Calculated properties

compound, symmetry, system, method, remark, bulk modulus [GPa], experimental value
orthorhombic Mn-Fe-Ni compound MnFeNi₂, "Pmmm, #47", -, PET-OMat-S (machine-learned potential), doubtful: it relaxed to a cell whose proportions differ from the given one's by over 8%, 127, -
rhombohedral TiSiC₂, "R3m, #160", -, PET-MAD-S 1.6+D3(BJ) (machine-learned potential), -, 188, -
ScInO3, R-3, -, MACE-MPA-0 (machine-learned potential), -, 121, -
rhombohedral SnPbSSe, "R3m, #160", -, PET-OMAD-S (machine-learned potential), -, 52, -
rhombohedral bismuth vanadium carbide (BiVC₂), "R3m, #160", -, PET-OMat-S+D3(BJ) (machine-learned potential), doubtful: the cell is unstable against strain in DFT, 107, -
CsCl-type ruthenium aluminide, -, -, SevenNet-l3i5 (machine-learned potential), -, 208, bulk modulus = 208 GPa
orthorhombic Th-Au compound ThAu, "Cmcm, #63", -, DFT-PBEsol, -, 102, -
hexagonal tin(II) sulfide, "P-6m2, #187", -, DFT (LDA), -, 56, "SnS (Pnma): bulk modulus = 38.68 GPa (polycrystal, 97% dense, ultrasonic speeds)"
rhombohedral lithium platinum sulfide (LiPt₂S₃), "R-3m, #166", -, DFT-PBEsol, -, 50, -
trigonal In₃NPAs, "P3m1, #156", -, PET-OMat-S (machine-learned potential), -, 62, -
tetragonal Co-Cu compound CoCu, "P4/nmm, #129", -, PET-OMat-S (machine-learned potential), -, 162, -
cubic Ge₃As₄, "P-43m, #215", -, DFT-PBE, -, 48, -
BaAl2, Fd-3m, on the lattice of CaAl2, PBEsol+D3(BJ), -, 95, -
cubic chromium metal, "Im-3m, #229", -, DFT-PBEsol, -, 284, "bulk modulus = 161.87 GPa (cubic, 298 K)"
rhombohedral ordered In₁.₅Al₀.₅O₃, "R3, #146", -, DFT-PBE, -, 163, -
orthorhombic ordered Sn₀.₂₅Ge₀.₂₅Si₀.₅O₂, "Pmmm, #47", -, SevenNet-0 (machine-learned potential), -, 236, -
tetragonal ordered AlP₀.₅As₀.₂₅Sb₀.₂₅, "P-42m, #111", -, MACE-MPA-0+D3(BJ) (machine-learned potential), -, 88, -
trigonal In₈N₅P₃, "P3m1, #156", -, PET-OMat-S (machine-learned potential), -, 84, -
trigonal cadmium mercury zinc telluride (CdHgZnTe₃), "P3m1, #156", -, DFT-PBEsol, -, 44, -
Na2CoCrO4, P-3m1, -, SevenNet-0 (machine-learned potential), -, 84, -
CsAsTe2, P4/mbm, -, PET-MAD-S 1.6 (machine-learned potential), -, 17, -
hexagonal indium aluminum oxide (InAlO₃), "P6₃/mmc, #194", at the lattice parameters of InGaO₃, MACE-MPA-0 (machine-learned potential), -, 133, -
tetragonal ordered GaP₀.₅As₀.₅, "P-4m2, #115", at the lattice parameters of In₂PAs, DFT-PBEsol, -, 21, -
cubic Sc-Ta-Fe compound ScTaFe₂, "Fm-3m, #225", -, DFT-PBEsol, -, 198, -
cubic GeZrO₃, "Pm-3m, #221", at the lattice parameters of SnZrO₃, DFT-PBEsol, -, 150, -
orthorhombic TiNbSiGe, "Pmmm, #47", -, PET-OMat-S (machine-learned potential), -, 138, -
monoclinic ordered W₀.₅Mo₀.₅Si₂, "P2, #3", -, DFT-PBEsol, -, 228, -
orthorhombic ordered In₀.₅Al₀.₅P₀.₅Sb₀.₅, "Pmm2, #25", -, PET-OMat-S (machine-learned potential), -, 53, -
orthorhombic hafnium niobium silicide (HfNbSi₄), "F222, #22", -, PET-OMat-S (machine-learned potential), -, 150, -
Ga3Al3N5P, Cm, -, MACE-MPA-0 (machine-learned potential), -, 135, -
trigonal ordered Ga₀.₅Al₀.₅As, "P3m1, #156", -, DFT-PBEsol, -, 71, -
AlB2-type titanium diboride, -, -, DFT-r2SCAN, -, 260, "bulk modulus = 260 GPa (powder, high-pressure X-ray diffraction)"